First-principles data

* Au3BiTe4 [C2/m]: PET-OMAD-S (machine-learned potential) volume per atom 26.1 Å³ per atom
* Ca₄ZnCd₃Si₄ [#44]: PET-MAD-S 1.6 (machine-learned potential) largest normal-mode wavenumber at the simulation cell's Brillouin-zone center 320.7 1/cm
* L10 PtMn, +1.6% [001] uniaxial strain, lateral dimensions fixed: HSE06 computed bandgap energy 0.00 eV; vs experimental value: unstrained PtMn (P4/mmm): band gap 0 eV (metallic, no gap)
* Zr₂PdAuCu₂In₂ [#115]: HSE06 volume per atom 17.6 Å³ per atom
* Hf₂VSe₄Te₂ [#156]: LDA DOS near E_F (about ±0.2 eV) 0.406 states/eV per atom, spin polarisation in the vicinity of the Fermi level 58.36 %, largest atomic spin magnetic moment 1.200 μ_B
* Ru2NiAl3 [P-3m1], at 2.5 GPa: PET-OMat-S (machine-learned potential) volume per atom 12.8 Å³ per atom
* Pt₄GeSi [#123]: HSE06 heat of formation -0.71 eV/atom
* Be₄Te₃O [#215]: r2SCAN lowest zone-center optical phonon frequency (negative if imaginary) 105.3 1/cm
* Cd5ZnSeS3Te2 [Cm], -2% biaxial strain in the (010) plane: HISS+SOC computed bandgap energy 1.74 eV
* LaMo2Si2N [I4/mmm]: SevenNet-l3i5 (machine-learned potential) (remark: without LO-TO splitting) maximum zone-center phonon frequency (no LO-TO splitting) 709 1/cm
* PtPd₃ [#221], at the lattice parameters of PtNi₃: PET-OMat-S (machine-learned potential) lowest zone-center optical phonon frequency (negative if imaginary) 213.9 1/cm
* Hg₂GeSiAs₄ [#82]: PBEsol bulk modulus B_0 64 GPa